crystal & symmetry & case & measured & theory & volume [Å³ per atom] \\
\hline
rhombohedral Cs2MnTe3O12 & No. 166 & - & - & r2SCAN meta-GGA & 14.2 \\
trigonal MnBr2 & No. 162 & - & - & r2SCAN+rVV10 & 25.3 \\
Cs3Li5Ge2 & P-3m1 & - & - & r2SCAN meta-GGA & 36.1 \\
monoclinic K4As2O7 & No. 8 & - & - & DFT (PBE) & 21.3 \\
Ir2S3 & Pbcn & no spin & - & r2SCAN meta-GGA & 15.8 \\
orthorhombic MnVSe2 & No. 58 & - & - & r2SCAN meta-GGA & 19.2 \\
monoclinic K2PbCoO4 & No. 5 & - & - & r2SCAN meta-GGA & 18.1 \\
Ag3IBr2 & Pmmm & - & - & r2SCAN+rVV10 & 25.1 \\
rhombohedral CsTlO2 & No. 166 & - & - & r2SCAN meta-GGA & 18.4 \\
hexagonal NaSrP & No. 194 & - & - & DFT (PBEsol) & 24.5 \\
cubic CaGa2O4 & No. 227 & non-spin-polarized & CaGa2O4 (P21/c): volume 13.29 Å³/atom (diffraction) & r2SCAN meta-GGA & 11.7 \\
triclinic Pb3I5Br & No. 2 & - & - & DFT (PBE) & 66.7 \\
rhombohedral InSbSi2Se6 & No. 146 & - & - & rev-vdW-DF2 & 25.7 \\
tetragonal BaVO3 & No. 99 & - & - & r2SCAN+U & 12.7 \\
TiMnSi & Pnma & - & - & r2SCAN meta-GGA & 14.2 \\
Mg2BeN2 & I4/mmm & - & - & r2SCAN+rVV10 & 14.0 \\
tetragonal Mn2PbAs2 & No. 139 & - & - & r2SCAN meta-GGA & 21.6 \\
trigonal Li2Cu5S5 & No. 156 & - & - & DFT (PBEsol) & 15.2 \\
cubic LuPt2Zn & No. 225 & - & - & r2SCAN meta-GGA & 17.1 \\
orthorhombic CuMnSeI & No. 24 & - & - & HSE06 hybrid DFT & 27.4 \\
Mn15CrO24 & R-3 & - & - & r2SCAN+U & 10.6 \\
orthorhombic Be4Si2O7(OH)2·H2O & No. 44 & - & - & r2SCAN+rVV10 & 8.3 \\
monoclinic Ba2La2Th2O9 & No. 12 & - & - & r2SCAN meta-GGA & 17.5 \\
Cs3AgCl4 & C2 & - & - & r2SCAN meta-GGA & 32.9 \\
rhombohedral InPaF6 & No. 148 & - & - & r2SCAN meta-GGA & 20.3 \\
orthorhombic NaTi2VO6 & No. 63 & - & - & r2SCAN+rVV10 & 12.0 \\
LiBiO2 & Ibam & - & volume 14.51 Å³/atom (diffraction) & r2SCAN meta-GGA & 14.7 \\
tetragonal Pb2BiO4Cl & No. 99 & - & - & HSE06+D3 & 16.1 \\
tetragonal Eu2GaO4 & No. 139 & - & - & r2SCAN+rVV10 & 12.6 \\
tetragonal CsPdCrF6 & No. 119 & - & - & DFT (PBE) & 20.9 \\
hexagonal LiF3 & No. 180 & non-spin-polarized & - & DFT (PBE) & 15.6 \\
orthorhombic FeF2 & No. 74 & - & FeF2 (P42/mnm): volume 12.17 Å³/atom (diffraction) & r2SCAN+U & 18.6 \\